First-principles data

CoRh2O4 (Fd-3m) by PBE -> largest spin moment on one atom 2.436 μB; vs measured: ordered moment = 3.11 μB (cubic spinel, for Co, 4 K, neutron powder diffraction)
(100)-oriented NbVO₄ surface (I4̄m2), thickness t = 7.8 Å by r2SCAN -> largest spin moment on one atom 1.832 μB